Q: What does DFT-PBEsol give for ZnPd2In (Fm-3m)?
A: The calculated band gap is 0.00 eV.

Q: What does optPBE-vdW give for Pb3Cd2Se5 (R-3m) (+1% uniaxial strain along [11-20])?
A: The calculated band gap is 0.36 eV.

Q: What does mBEEF give for MnCu2SeO6 (R3) (on the lattice of MnCu2TeO6)?
A: The calculated band gap is 0.00 eV.

Task: estimate the GW (G0W0@r2SCAN) result for Sr4As2O (I4mm).
Answer: calculated band gap 2.13 eV

Task: estimate the DFT-PBEsol result for MgSc2Co (P4/mmm).
Answer: calculated band gap 0.00 eV

Task: estimate the rev-vdW-DF2 result for Lu2OIBr (C2/m) (remark: doubtful: the gap is so narrow that the bands may be crossed or inverted).
Answer: calculated band gap 0.10 eV

Q: What does PBEsol0 give for chalcopyrite CdSiAs2?
A: The calculated band gap is 1.99 eV.
Experiment gives CdSiAs2 (I-42d) a band gap of 1.55 eV (chalcopyrite, 298 K, direct).

Task: estimate the DFT-PBEsol result for BaPb2Sc4O9 (R-3m).
Answer: calculated band gap 2.10 eV

Q: What does DFT-r2SCAN give for Li2ScRuO6 (Fm-3m)?
A: The calculated band gap is 0.00 eV.

Q: What does DFT (LDA) give for PbCd3S4 (Pm)?
A: The calculated band gap is 1.11 eV.

Task: estimate the PBEsol+DMFT result for V2GaC (P63/mmc) (+2% biaxial strain in the (0001) plane).
Answer: calculated band gap 0.00 eV

Q: What does WC give for W3Cr3C2N4 (P3m1)?
A: The calculated band gap is 0.00 eV.

Q: What does DFT-r2SCAN give for Ru4Cu (I4/m) (+5.4% shear strain between [100] and [001])?
A: The calculated band gap is 0.00 eV.

Q: What does vdW-DF-cx give for Mn2MoSeTe5 (Cm) (remark: doubtful)?
A: The calculated band gap is 0.00 eV.

Q: What does GW (G0W0@PBE) give for RbTe (Pbam) (+2.4% uniaxial strain along [100])?
A: The calculated band gap is 2.13 eV.

Q: What does DFT-HSE06 give for Hf3VN (Pm-3m) (on the lattice of Hf3TaN)?
A: The calculated band gap is 0.00 eV.

Q: What does DFT-HSE06 give for AgNiCuAl (Pmmm)?
A: The calculated band gap is 0.00 eV.

Q: What does OFR2 give for URh2Ge2 (I4/mmm)?
A: The calculated band gap is 0.00 eV.
In experiments on URh2Ge2 (phase not stated), the band gap is 0 eV (a metal, no gap).

Task: estimate the DFT-PBEsol result for KTlZn2P2 (P-3m1) (on the lattice of RbTlZn2P2).
Answer: calculated band gap 0.49 eV

Task: estimate the PBEsol+DMFT result for PbMnZnF6 (P312).
Answer: calculated band gap 5.54 eV

Task: estimate the r2SCANh result for Zr2TiPtS8 (P2/m).
Answer: calculated band gap 1.29 eV

Q: What does DFT-HSE06 give for Al5GaPAs2Sb3 (Cm)?
A: The calculated band gap is 1.37 eV.

Q: What does GW (G0W0@r2SCAN) give for Mo2VReTe8 (Imm2) (+2% biaxial strain in the (010) plane, other dimensions held)?
A: The calculated band gap is 0.62 eV.

Task: estimate the HSE06+D3 result for CBr4 (C2/c).
Answer: calculated band gap 4.40 eV

Task: estimate the DFT-PBEsol result for TaAu2 (Cmmm) (on the lattice of TaRh2).
Answer: calculated band gap 0.00 eV

Q: What does DFT-HSE06 give for CaTiCl6 (R-3m)?
A: The calculated band gap is 3.45 eV.

Task: estimate the DFT-HSE06 result for CaFeIrGe2 (I-4m2) (+1.5% biaxial strain in the (100) plane).
Answer: calculated band gap 0.00 eV

Task: estimate the DD-r2SCANH result for Sr2SiS4 (P21/m).
Answer: calculated band gap 4.69 eV
In the lab, Sr2SiS4 (P21/m) shows a band gap of 4.35 eV (monoclinic P21/m, powder, diffuse reflectance).

Task: estimate the MVS result for ordered TiP0.5Sb0.5 (P63/mmc) (+2% uniaxial strain along [11-20], other dimensions held).
Answer: calculated band gap 0.00 eV

Task: estimate the GW (G0W0@PBEsol) result for CCl2F3I (Cmce).
Answer: calculated band gap 4.70 eV

Q: What does DFT-HSE06 give for Mg2RuH6 (Fm-3m)?
A: The calculated band gap is 4.56 eV.

Task: estimate the r2SCAN+SOC result for TaTi2Mo13 (P4/mmm).
Answer: calculated band gap 0.00 eV